Calculated properties

## C10H5F5Fe (P21/m)
r²SCAN+D3(BJ) results
V/N: 10.5 Å3/atom
expt.: volume = 10.81 Å³/atom (100 K, diffraction)